Calculated properties

crystal & symmetry & system & functional & average volume per atom [Å³/atom] & measured \\
\hline
ordered Ge$_{0.9375}$Si$_{0.0625}$ & Pm & -1.5% axial strain in the [010] direction & GFN1-xTB (tight binding) & 24.0 & - \\
LiCaGa$_2$ & F$\bar{4}$3m & - & GGA-PBE & 20.1 & - \\
AgAuCuSn & P3m1 & -2% (0001) biaxial strain & GGA-PBEsol & 18.8 & - \\
TlCl & Fm-3m & - & GGA-PBE & 34.7 & TlCl (Pm-3m): volume = 29.68 Å³/atom (diffraction) \\
Pb$_3$Zr$_2$O$_7$ & I4/mmm & at 3 GPa & GGA-PBEsol & 14.6 & - \\
LaPt$_4$In & F$\bar{4}$3m & -0.5% (001) biaxial strain & MACE-MPA-0 (machine-learned potential) & 19.3 & - \\
1T-TiSe2 & P-3m1 & - & r²SCAN+rVV10 & 22.1 & volume = 21.80 Å³/atom (diffraction) \\
Si$_4$C$_3$Ge & P3m1 & - & rev-vdW-DF2 & 13.4 & - \\